Simulation summary

Crystal, Symmetry, Case, Method, Remark, Result, lab value
ordered LaGa₀.₅In₀.₅O₃, No. 123, -, DFT (LDA), -, formation enthalpy -2.80 eV per atom, -
ordered Sc₀.₅In₀.₅N, No. 166, "(0001)-plane biaxial strain: +2%, cell clamped out of plane", GW (G0W0 from PBE), -, calculated band-gap energy 2.32 eV, -
PtNi3SiGe3, Pm, -3.6% biaxial strain in the (001) plane, DFT (PBEsol), -, density of states within about 0.2 eV of the Fermi energy 0.379 states/eV per atom; E_strained − E_unstrained 28.72 meV/atom; average in-plane stress (tensile positive) -9.377 GPa, -
TiCoNi2Al2, P3m1, +3% biaxial strain in the (0001) plane, DFT (PBEsol), -, density of states within about 0.2 eV of the Fermi energy 0.829 states/eV per atom; E_strained − E_unstrained 25.28 meV/atom; average in-plane stress (tensile positive) 10.58 GPa, -
Si2N2O, Cmc21, "+2% uniaxial strain along [100], other dimensions held", GLLB-SC, -, calculated band-gap energy 7.57 eV, -
wurtzite ZnSe, P63mc, -, PBE+D3(BJ), -, volume per atom 22.9 Å³ per atom, volume = 22.39 Å³/atom (diffraction)
Pt3CdO6, Cmmm, -, DFT (PBEsol), doubtful: the gap is so narrow that the bands may be inverted, effective mass of electrons 1.81 m_e, -
MoTe₂, -, "2D sheet, +4.5% in-plane uniaxial strain perpendicular to the shortest lattice vector, other dimensions fixed", DFT (r2SCAN), -, calculated band-gap energy 0.94 eV, -
Sn₂PbSi, No. 160, -2% [0001] uniaxial strain, MACE-MPA-0 (machine-learned potential), -, E_strained − E_unstrained 1.884 meV/atom; uniaxial stress (tension positive) -0.923 GPa, -
ordered Ge₀.₇₅Sn₀.₂₅, No. 186, -, PET-OMat-S (machine-learned potential), without LO-TO splitting, top zone-centre optical mode 253 cm-1, -
Mg₃Sb₂, No. 164, -1.6% [0001] uniaxial strain, DFT (PBEsol), without LO-TO splitting, top zone-centre optical mode 248 cm-1, -
CuScNF, No. 156, -, HSEsol, -, calculated band-gap energy 2.31 eV, -
ordered ScTa₀.₅Nb₀.₅O₄, No. 3, -, MACE-MPA-0+D3(BJ) (machine-learned potential), -, bulk modulus 166 GPa, -
ordered Ga₀.₅Al₀.₅N, No. 156, "P3m1-ordered, unlike-pair fraction 38%", DFT (PBE), -, energy relative to the P3m1 ordering with 25% unlike pairs 0.593 meV/atom, -
LiNbO₂, No. 194, +2% biaxial strain parallel to (112̄0), AM05, -, effective mass of electrons 1.35 m_e, -
ordered Zn₂Ge₀.₅Si₀.₅O₄, No. 82, -, DFT (PBEsol), -, cell parameter a 7.085 Å; c-axis length 6.541 Å; density 4.959 g/cm³; average distance from each atom to its closest neighbor 1.778 Å; minimum distance from Zn to its nearest neighbors 1.953 Å; longest Zn bond length in the first coordination shell 1.971 Å, -
Bi₂FeAlO₆, No. 148, -, LDA+U, -, directionally averaged hole effective mass (harmonic mean) 1.125 m_e; largest atomic spin magnetic moment 4.194 μ_B, -
CSi₅N₈, No. 82, -, GFN1-xTB (tight binding), -, directionally averaged hole effective mass (harmonic mean) 2.339 m_e, -
NaBa₃N, No. 194, -, PET-MAD-S 1.6 (machine-learned potential), -, volume per atom 42.3 Å³ per atom, -
Li3CuB4C4, P2/m, +3% uniaxial strain along [001], DFT (PBEsol), -, volume per atom 7.8 Å³ per atom, -
Hf₃Si₃N₈, No. 174, -, DFT (r2SCAN), doubtful, directionally averaged hole effective mass (harmonic mean) 3.367 m_e, -
In₅GaPAs₅, No. 156, -, PET-OMat-S+D3(BJ) (machine-learned potential), -, single-crystal elastic constant C44 24.01 GPa; ν (Hill average) 0.292; Vickers hardness predicted by an empirical model 4.115 GPa; longitudinal wave speed cL in a polycrystal 4.165 km/s; polycrystalline shear wave velocity 2.257 km/s; Debye characteristic temperature from elastic data 249.5 K, -
LiMnAs, No. 129, "uniaxial strain ∥ [110]: +2%, transverse dimensions constant", DFT (PBEsol), -, average distance from each atom to its closest neighbor 2.489 Å; minimum distance from Li to its nearest neighbors 2.678 Å; longest Li bond length in the first coordination shell 2.853 Å, -
Bi, No. 229, -, DFT (PBE), -, density of states within about 0.2 eV of the Fermi energy 0.678 states/eV per atom; mean Fermi speed 13.14 10⁵ m/s, -
Nb2VN3, Immm, at 3 GPa, DFT (PBEsol), -, volume per atom 9.8 Å³ per atom, -
Ga3InN4, P-43m, -, PBE0, -, calculated band-gap energy 2.91 eV, "Ga3InN4 (alloy, P63mc): band gap = 2.55 eV (film, 105 nm, 295 K, optical transmission)"
Hf₂N, No. 136, +3.6% biaxial strain parallel to (001), DFT (r2SCAN), -, density of states within about 0.2 eV of the Fermi energy 0.406 states/eV per atom; E_strained − E_unstrained 49.75 meV/atom; average in-plane stress (tensile positive) 13.38 GPa, -
Sr₃PbTi₂O₉, No. 123, -, DFT (PBE), -, formation enthalpy -2.58 eV per atom, -
NaVO₂, No. 12, -, DFT (PBE), "doubtful: differences from other cells or methods may come from unequal k-meshes, smearings or other settings", largest atomic spin magnetic moment 1.507 μ_B, "ordered moment = 0.98 μB (powder, for V)"
ordered CdS₀.₅Se₀.₅, No. 166, -, DFT (PBEsol), without LO-TO splitting, top zone-centre optical mode 218 cm-1, -
NiSb2Te4, -, "sheet, +2% biaxial strain in its plane", DFT (PBE), -, electron work function 4.34 eV, -
ScZr₂Al, No. 225, -, DFT (PBE), -, density of states within about 0.2 eV of the Fermi energy 0.989 states/eV per atom; mean Fermi speed 2.510 10⁵ m/s, -